Simulation summary

CeN [Fm-3m] by PBE+D3 => volume 16 Å³ per atom [lab value: volume = 15.73 Å³/atom (diffraction)]
Cs2CdGe3S8 [P212121] by rev-vdW-DF2 => volume 28 Å³ per atom [lab value: volume = 28.32 Å³/atom (293 K, diffraction)]
B2 CoAl [Pm-3m] by PET-OMat (a learned potential that was trained on PBE), at its own relaxed structure and not DFT's => volume 12 Å³ per atom
monoclinic NbS2Cl2 [C2/m] by vdW-DF2 => volume 24 Å³ per atom [lab value: volume = 21.75 Å³/atom (diffraction)]
rock-salt ThC [Fm-3m] by PET-OMATPES (a learned potential that was trained on r2SCAN), at its own relaxed structure and not DFT's => volume 19 Å³ per atom
defect chalcopyrite HgGa2S4 by RPBE => volume 25 Å³ per atom [lab value: volume = 22.21 Å³/atom (diffraction)]
tetragonal AgGaS2 by DFT-PBEsol => volume 21 Å³ per atom [lab value: volume = 21.15 Å³/atom (diffraction)]
chalcopyrite AgGaTe2 by DFT-PBEsol => volume 30 Å³ per atom [lab value: volume = 29.51 Å³/atom (diffraction)]
C15 ScCo2 by rev-vdW-DF2 => volume 13 Å³ per atom [lab value: volume = 13.63 Å³/atom (diffraction)]
BeAlSiO4(OH) [P21/c] by rVV10 => volume 9 Å³ per atom [lab value: volume = 8.67 Å³/atom (diffraction)]
cubic NdB6 [Pm-3m] by revTPSS => volume 10 Å³ per atom [lab value: volume = 10.05 Å³/atom (diffraction)]
rhombohedral Sc3CrO6 [R-3] by r2SCANh => volume 11 Å³ per atom